DFT results

Calculations on ZrVB$_{4}$ in P6/mmm, #191 ((1,1) superlattice) with r²SCAN (remark: doubtful: two programs disagree under PBEsol) yield a phonon-limited resistivity at 300 K of 9 μΩ cm.
With LDA, we obtain for SrPd$_{2}$P$_{2}$ in P4/mmm, #123 a density of states within about 0.2 eV of the Fermi level of 0.316 states/eV per atom.
With HSE06+D3, we obtain for α-CF$_{4}$ in C2/c, #15 (remark: doubtful: the pseudopotential, basis or grid may have caused an error) a lattice constant a of 8.517 Å, a lattice constant b of 4.307 Å, a lattice constant c of 8.400 Å and a density of 2.178 g/cm³. In experiments on CF4 (C2/c), a = 8.435, b = 4.32, c = 8.48 Å (diffraction, on the paper's own axes).
With MACE-MPA-0 (machine-learned potential), we obtain for Pd$_{7}$Sn in Fm-3m, #225 a shear modulus (Hill average) of 43.63 GPa, a Young's modulus (Hill average) of 118.9 GPa, an elastic constant C11 of 174.6 GPa, an elastic constant C12 of 128.9 GPa, an elastic constant C44 of 67.18 GPa and a Poisson's ratio (Hill average) of 0.362.
Calculations on SrLaPSe in R3m, #160 ((0001) biaxial strain, ε = +0.8%) with r²SCAN yield a calculated band gap of 1.4 eV.
Calculations on ZrTa$_{2}$Rh$_{9}$ in P-3m1, #164 (+2% strain applied along the [11-20] axis) with r²SCAN yield a density of states within about 0.4 eV of the Fermi level of 0.648 states/eV per atom, an energy relative to the unstrained cell of 6.843 meV/atom and a uniaxial stress, positive in tension of 7.236 GPa.
Calculations on CaLaAgCu in F-43m, #216 with PET-OMAD-S (machine-learned potential) (remark: without LO-TO splitting) yield a highest zone-center phonon of 169 cm⁻¹.
With r²SCAN, we obtain for SrGeNb$_{2}$O$_{8}$ in C2/m, #12 a static dielectric constant of 10.
Calculations on CoAl$_{5}$ in Pmmm, #47 with GGA-PBEsol yield a density of states within about 0.2 eV of the Fermi level of 0.449 states/eV per atom, a shear modulus (Hill average) of 45.26 GPa, a Young's modulus (Hill average) of 119.5 GPa, a Poisson's ratio (Hill average) of 0.320, a longitudinal speed of sound in a polycrystal of 6.763 km/s and a transverse speed of sound in a polycrystal of 3.478 km/s.
With mBEEF, we obtain for B1 AlN ((001) biaxial strain, ε$_{∥}$ = -3.6%, ε$_{⊥}$ = 0) an energy relative to the unstrained cell of 50.98 meV/atom and a mean in-plane stress, positive in tension of -29.89 GPa.
Calculations on NbTa$_{3}$Ru$_{2}$ in Amm2, #38 with r²SCAN yield a density of 14.13 g/cm³, a mean distance to the nearest neighbour of 2.730 Å, a lattice constant a of 4.546 Å, a lattice constant b of 3.169 Å, a lattice constant c of 13.67 Å and a mean distance from Ta to its 8 nearest neighbours of 2.776 Å.
With HSE, we obtain for Sb$_{2}$CrO$_{2}$Se$_{3}$ in I4/mmm, #139 a density of states within about 0.2 eV of the Fermi level of 0.392 states/eV per atom, a spin polarisation near the Fermi level of 13.80 % and a largest spin moment on one atom of 3.162 μB.